Calculated properties

When Cs$_{2}$LaAgI$_{6}$ (P$\bar{3}$m1) is calculated with PBEsol, the calculated band gap is 2.35 eV. When SbAuNiSn (P3m1) is calculated with HSE06, the calculated band gap is 0.00 eV. In the lab, GaP (wurtzite, P63mc) shows a band gap of 2.13 eV (nanostructure, 4 K). When wurtzite GaP (P63mc) (+1.6% uniaxial strain along [11-20]) is calculated with LDA, the calculated band gap is 1.10 eV. When AuGeAs (R3m) (using the AuSiAs cell parameters) is calculated with GW (G0W0 from r2SCAN), the calculated band gap is 0.88 eV. When MgInAlO$_{4}$ (R3m) is calculated with HSE06, the calculated band gap is 4.31 eV. When HgSb$_{2}$S$_{4}$ (C2/m) is calculated with DD-PBE0, the calculated band gap is 1.61 eV. We ran HSE06 on LiBa$_{2}$CuO$_{4}$ (P4/mmm) and found that its calculated band gap is 1.95 eV. When strontium peroxide (C2/c) (at 5 GPa) is calculated with HSE06, the calculated band gap is 4.62 eV. Experiment gives unstrained HfO2 (phase not stated) a band gap of 5.65 eV (indirect). When cotunnite HfO2 (Pnma) (-3% uniaxial strain along [010], other dimensions held) is calculated with HSEsol, the calculated band gap is 4.59 eV. We ran HISS on Ge$_{2}$Pb$_{5}$C (Pmm2) (remark: doubtful: it relaxed to a cell whose proportions differ from the given one's by over 8%) and found that its calculated band gap is 0.00 eV. We ran M06-SX on Y$_{2}$SSe$_{2}$ (Immm) (using the Sc$_{2}$SSe$_{2}$ cell parameters) and found that its calculated band gap is 1.35 eV. We ran r2SCAN+D3(BJ) on Bi$_{2}$Se$_{2}$IBr (Pm) (+2.4% strain along [001], no Poisson relaxation) and found that its calculated band gap is 1.54 eV. We ran rSCAN on Zn2Ga3ScO8 (R-3m) and found that its calculated band gap is 3.23 eV. We ran HSE06 on Ca2ZnAsSb (Cmc21) and found that its calculated band gap is 1.17 eV. We ran HSE12s on SrZr$_{2}$Pt$_{2}$ (I4/mmm) and found that its calculated band gap is 0.00 eV. When Cs$_{2}$NaAlBr$_{6}$ (Fm$\bar{3}$m) is calculated with MS0, the calculated band gap is 3.40 eV. When Rb$_{2}$MgGeTe$_{4}$ (I$\bar{4}$2m) ((100) in-plane biaxial strain of +0.8%) is calculated with HSE06, the calculated band gap is 1.63 eV. When K2P2SO5 (Imm2) is calculated with LDA, the calculated band gap is 3.88 eV. When Mg2Ti4CN (P-3m1) is calculated with rev-vdW-DF2, the calculated band gap is 0.00 eV. When Ca$_{5}$SeS$_{3}$Te (Cm) (using the Sr$_{5}$SeS$_{3}$Te cell parameters) is calculated with r2SCAN+D4, the calculated band gap is 2.75 eV. We ran PBEsol on niobium diphosphide (C2/m) ((001)-plane biaxial strain: +1%, cell clamped out of plane) and found that its calculated band gap is 0.00 eV. We ran HSE06 on ScHfIr$_{2}$ (Fm$\bar{3}$m) and found that its calculated band gap is 0.00 eV. In experiments on LiGaO2 (orthorhombic, Pna21), the band gap is 5.6 eV. We ran MGGAC on lithium gallate (I$\bar{4}$2d) and found that its calculated band gap is 4.29 eV. We ran CAM-B3LYP on Cs$_{2}$SrZnBr$_{6}$ (Fm$\bar{3}$m) and found that its calculated band gap is 6.92 eV. When In$_{2}$AlGa$_{3}$P$_{6}$ (P1) is calculated with r2SCAN+D3(BJ), the calculated band gap is 1.91 eV. When PtZn$_{2}$ (P$\bar{3}$m1) is calculated with HISS, the calculated band gap is 0.00 eV. Experiment gives unstrained HfB2 (P6/mmm) a band gap of 0 eV (a metal, no gap). When AlB2-type HfB2 (P6/mmm) (+3% uniaxial strain along [11-20]) is calculated with MN12-SX, the calculated band gap is 0.00 eV. We ran MS-PBEl on VWSe$_{2}$Te$_{2}$ (P3m1) and found that its calculated band gap is 0.00 eV. When La$_{2}$PdSi (Amm2) is calculated with N12, the calculated band gap is 0.00 eV. In the lab, Mg3Sb2 (P-3m1) shows a band gap of 0.82 eV (α, 298 K). We ran HSE06 on Mg3Sb2 (P-3m1) and found that its calculated band gap is 0.50 eV. When Cu2CdSiSTe2Se (Cm) is calculated with DD-r2SCANH, the calculated band gap is 1.31 eV. When bismuth oxyselenide (Immm) (using the Bi$_{2}$O$_{2}$S cell parameters) is calculated with r2SCAN, the calculated band gap is 0.76 eV.